Simulation summary

KTcO4 [I41/a, no. 88], at 3 GPa / HSE06 hybrid DFT / calculated energy band gap: 4.7 eV
zinc-blende SiGe / HSE06 hybrid DFT / calculated energy band gap: 1.2 eV; vs expt.: Si0.5Ge0.5 (alloy, amorphous): optical gap 1.43 eV (film, hydrogenated a-Si,Ge:H, about 50 at.% Ge, magnetron sputtered, Tauc plot)
LaGaO3 [Imma, no. 74], -1.5% uniaxial strain along [001] / PBE+D3 / calculated energy band gap: 3.2 eV; vs expt.: unstrained LaGaO3 (orthorhombic perovskite, Pnma): band gap 4.4 eV
MgRuP2 [R3m], at 4 GPa / PW91 / calculated energy band gap: 0.0 eV
Cd2AlIn3O8 [R-3m], +3.6% biaxial strain in the (0001) plane / DFT-LDA / calculated energy band gap: 0.6 eV
BaO2 [Pnma] / HSE06@PBE / calculated energy band gap: 5.2 eV
Li2O [Pn-3m, no. 224] / HSEsol / calculated energy band gap: 4.1 eV; vs expt.: Li2O (Fm-3m): band gap 8.0 eV (single crystal)
Pd3Cu3Sn2 [R-3m, no. 166], at 16 GPa / DFT (PBEsol) / calculated energy band gap: 0.0 eV
SnO [Pmn21, no. 31] / PBE0 / calculated energy band gap: 2.8 eV; vs expt.: SnO (P4/nmm): band gap 0.7 eV
Ta5Nb3C8 [R-3m, no. 166] / DFT (PBEsol) / calculated energy band gap: 0.0 eV
TaNbCN [Pmm2, no. 25], +3% uniaxial strain along [010] / r2SCAN meta-GGA / calculated energy band gap: 0.0 eV
Ga2AlPAs2 [Imm2, no. 44], +1.2% uniaxial strain along [001] / DFT-LDA / calculated energy band gap: 1.2 eV
L1₁-ordered CuPt, on the lattice of NiPt / AM05 / calculated energy band gap: 0.0 eV
H2CdSiO4 [Pm, no. 6] / PBE+U / calculated energy band gap: 2.3 eV
MgS [F-43m, no. 216] / PBE0@PBE / calculated energy band gap: 5.2 eV
Pb2SnTiO6 [P4mm], -2% biaxial strain in the (001) plane / HSEsol / calculated energy band gap: 3.3 eV
W3MoSe8 [Pmm2, no. 25], +1.5% biaxial strain in the (010) plane / GFN1-xTB (tight binding) / calculated energy band gap: 1.1 eV
Ta3W2Cr3N4 [P4mm, no. 99], at 4 GPa / DFT (PBE) / calculated energy band gap: 0.0 eV
Tl2ClI [Amm2, no. 38], -2.4% biaxial strain in the (001) plane, other dimensions held / rev-vdW-DF2 / calculated energy band gap: 1.5 eV
TiYAl2O6 [P-3m1, no. 164] / WC / calculated energy band gap: 0.0 eV
Al2SeS [P-6m2] / HSE06@PBE / calculated energy band gap: 1.9 eV
Ba2SrTi3O9 [Cmmm, no. 65], +3% biaxial strain in the (001) plane / DFT (PBEsol) / calculated energy band gap: 1.6 eV
GeSi7C7Sn [P3m1, no. 156], +1% uniaxial strain along [0001], other dimensions held / DFT (PBE) / calculated energy band gap: 0.0 eV
Na2Li2SeTe [P4mm] / DFT-LDA / calculated energy band gap: 2.0 eV
alpha-AlF3 [R-3c] / r2SCANh / calculated energy band gap: 9.5 eV; vs expt.: band gap 11.0 eV (approximate value)
Co2NiSi6 [Fmmm] / r2SCAN meta-GGA / calculated energy band gap: 0.0 eV
SnCO4 [C2, no. 5], at 7.5 GPa / HSE06 hybrid DFT / calculated energy band gap: 2.9 eV
CsCl-type CsBr [Pm-3m] / HSE06@PBE / calculated energy band gap: 5.3 eV; vs expt.: band gap 7.3 eV
TaNbN2 [Cm, no. 8], -1% biaxial strain in the (010) plane / DFT (PBE) / calculated energy band gap: 0.0 eV
Sr2TiSnO6 [I4/m, no. 87], +3% uniaxial strain along [110], other dimensions held / HSE03 / calculated energy band gap: 3.9 eV
ScTaO4 [P-4m2, no. 115] / PW91 / calculated energy band gap: 2.6 eV
TaAs2 [C2/m] / HSE06 hybrid DFT / calculated energy band gap: 0.0 eV